DFT results

1. orthorhombic ZnSnSSe (space group #38), P = 6 GPa: r2SCAN unit-cell edge length a 3.849 angstrom, cell length b 3.730 angstrom, cell parameter along the c axis 11.27 angstrom, density ρ 6.058 g/cm^3, avg. NN distance r_NN 2.501 angstrom
2. cubic SnSi3Ge4 (space group #215), (001) plane strained biaxially by +2%: PBE E(ε) − E(0) 7.028 meV atom⁻¹, average of the two in-plane principal stresses (tension taken as positive) 2.208 GPa
3. monoclinic TiPtTe4 (space group #10): r2SCAN+rVV10 magnetization M 0.04 Bohr magnetons per atom
4. orthorhombic MgCuO2 (space group #31): PBE+U largest local spin magnetic moment μ_spin 0.815 μ_B
5. bismuth(III) sulfide, sheet, in the Bi2Se3 lattice: r2SCAN electron affinity (EA) 4.58 eV
6. orthorhombic CoPtNi2 (space group #47): r2SCAN density of states within about 0.2 eV of the Fermi energy 0.950 states/eV per atom, mean Fermi speed 3.178 10⁵ m/s, spin polarisation near the Fermi level -66.58 %, largest local spin magnetic moment μ_spin 2.012 μ_B
7. Cu2PbSnTe4 (space group I-4): PBEsol unit-cell edge length a 6.375 angstrom, cell parameter along the c axis 12.54 angstrom, density ρ 6.278 g/cm^3, avg. NN distance r_NN 2.652 angstrom, shortest Sn–neighbor distance in the first coordination shell 2.871 angstrom, maximum distance from Sn to its first-shell neighbors 2.871 angstrom
8. β-gallium(III) nitride: r2SCAN volume 11.4 Å³ per atom [expt.: GaN (P63mc): volume 11.52 Å³/atom (diffraction)]
9. antifluorite magnesium stannide (space group #225), P = 6 GPa: SevenNet-l3i5 (machine-learned potential) volume 23.6 Å³ per atom [expt.: Mg2Sn (Fm-3m) at ambient pressure: volume 25.80 Å³/atom (diffraction)]
10. rhombohedral SrSc2TiO6 (space group #155): MACE-MPA-0 (machine-learned potential) (remark: without LO-TO splitting) highest optical phonon frequency at Γ 729 cm⁻¹
11. monoclinic Al8Te2Se3S3 (space group #8), (100) plane strained biaxially by -1.5%: r2SCAN calculated lowest direct band-gap energy E_dir 1.339 eV
12. Y3In2Ga3 (space group P-6m2): PET-OMat-S (machine-learned potential) bulk modulus K 48 GPa
13. cubic Lu4Se3S (space group #221): rev-vdW-DF2 volume 21.3 Å³ per atom
14. rhombohedral MnZrO3 (space group #148), in the MnTiO3 lattice: r2SCAN calculated band-gap energy 1.97 eV
15. 2H-tungsten diselenide (space group #194): HSE06 calculated band-gap energy 1.43 eV [expt.: band gap 1.3 eV (2H, time-resolved ARPES)]
16. cubic perovskite BZO, in the SrZrO3 lattice: PBEsol avg. NN distance r_NN 2.238 angstrom, mean distance between the barium site and the 12 closest atoms 2.923 angstrom